First-principles data

otavite (CCdO$_{3}$) by revPBE+D3, Reuss's bound, as under hydrostatic pressure -> bulk modulus 88 GPa; vs expt.: bulk modulus = 98 GPa (powder, 295 K, X-ray P-V data to 7.3 GPa)
Hg$_{2}$Pt (P4/mmm) by BEEF-vdW -> energy of formation 0.1 eV/atom; vs expt.: formation enthalpy = -44.4 kJ/mol (quoted)
rock-salt CsF (Fm-3m) by LDA -> elastic constant C33 66.9 GPa, elastic constant C44 7.1 GPa, elastic constant C66 7.1 GPa; vs expt.: C44 = 7.03 GPa (NaCl structure, single crystal, 298 K, adiabatic, ultrasonic)
γ-CuTi-type AgTi by LDA -> energy of formation -0.1 eV/atom; vs expt.: formation enthalpy = -3.199 kJ/mol, or -0.01658 eV/atom (powder, direct synthesis calorimetry)
nickelphosphide (Ni$_{3}$P) by optB86b-vdW -> energy of formation -0.4 eV/atom; vs expt.: formation enthalpy = -50.2 kcal/mol (298 K)
AsFe$_{2}$ (P4/nmm) by HSEsol -> lattice constant a 3.694 Å, lattice constant c 6.040 Å; vs expt.: a = 3.63, c = 5.97 Å (Cu2Sb type)
wurtzite BeO (P6$_{3}$mc) by PBEsol -> highest phonon at Γ with LO-TO splitting 1083 cm⁻¹; vs expt.: zone-centre LO phonon = 1085 cm⁻¹ (wurtzite, single crystal, A1)
cubic perovskite KO$_{3}$Ta by r2SCAN -> energy of formation -2.9 eV/atom; vs expt.: formation enthalpy = -1408 kJ/mol, or -2.919 eV/atom (perovskite, powder, calorimetry)
zinc-blende GaSb by r2SCAN-L -> energy of formation -0.2 eV/atom; vs expt.: formation enthalpy = -41.9 kJ/mol
Mo$_{4}$O$_{15}$Y$_{2}$ (P2$_{1}$/c) by PBE -> lattice constant a 7.005 Å, lattice constant b 9.654 Å, lattice constant c 10.734 Å, cell angle β 104.48 degrees; vs expt.: a = 6.811, b = 9.583, c = 10.512 Å (monoclinic, single crystal, 293 K, single-crystal X-ray diffraction, on the paper's own axes)
BLi$_{2}$Pd$_{3}$ (P4$_{3}$32) by r2SCAN -> lattice constant a 6.772 Å; vs expt.: a = 6.7 Å (polycrystal, electron diffraction)
wurtzite AlN by rev-vdW-DF2 -> elastic constant C33 361 GPa, elastic constant C44 113 GPa, elastic constant C66 125 GPa; vs expt.: C33 = 389 GPa (wurtzite, 298 K), C44 = 118 GPa, C66 = 135 GPa (wurtzite, 300 K, from (C11-C12)/2)
ThOS (P4/nmm) by BEEF-vdW -> lattice constant a 3.992 Å, lattice constant c 6.820 Å; vs expt.: a = 3.963, c = 6.747 Å (tetragonal)
CuSO4 (Pnma) by MACE-MPA-0 (a learned potential that was trained on PBE), at its own relaxed structure and not DFT's -> energy of formation -1.0 eV/atom; vs expt.: formation enthalpy = -771.4 kJ/mol (chalcocyanite, 298.15 K)
monoclinic Nd$_{2}$O$_{7}$Ti$_{2}$ (P2$_{1}$) by r2SCAN0 -> static permittivity 33; vs expt.: static permittivity = 36.5 (ceramic, at 9.1 GHz)
In$_{3}$Ru (P4$_{2}$/mnm) by r2SCAN0 -> volume 22 Å³/atom
double perovskite La$_{2}$MgO$_{6}$Ti by PBEsol -> volume 12 Å³/atom; vs expt.: volume = 12.10 Å³/atom (diffraction)
Sr2(VO)3(SeO3)5 (Pnma), on the r2SCAN+U structure by HSE06 -> calculated band gap 4.0 eV
TiOCl (Pmmn) by HSE06+D3 -> lattice constant a 3.361 Å, lattice constant b 3.749 Å, lattice constant c 7.845 Å; vs expt.: a = 3.789 Å (orthorhombic layered, 293 K, powder x-ray diffraction, on the paper's own axes)
BaCuEr$_{2}$O$_{5}$ (Pnma) by RPBE -> energy of formation -2.5 eV/atom
α-Al$_{2}$O$_{3}$ by SCAN -> volume 8 Å³/atom; vs expt.: volume = 8.47 Å³/atom (diffraction)
MoO$_{5}$V (P4/n) by r2SCANh -> calculated least direct gap 2.59 eV; vs expt.: band gap = 1.6 eV (photoacoustic spectroscopy)
cubic AsB by r2SCAN-L -> lattice constant a 4.800 Å; vs expt.: a = 4.783 Å (zincblende, single crystal)
O$_{7}$Sn$_{2}$Ta$_{2}$ (Fd-3m), based on the r2SCAN crystal structure by PBE0 -> calculated least direct gap 3.17 eV